First-principles data

NbTi2Se6 [C2/m] | PBE+D3(BJ) | avg. NN distance at the Ti site (6 neighbors) 2.546 Å
rutile SnO₂ | PBEsol (remark: without LO-TO splitting) | highest Γ-point phonon frequency 733 cm^-1 [experiment: highest zone-centre phonon 779.5 cm⁻¹ (rutile, powder, 80 K, Raman spectroscopy)]
Cd2MgF6 [P-3m1] | LDA | bulk modulus K 126 GPa
trigonal Hf₃SnS₈ [No. 164] | PBE0@PBE | calculated Eg 2.43 eV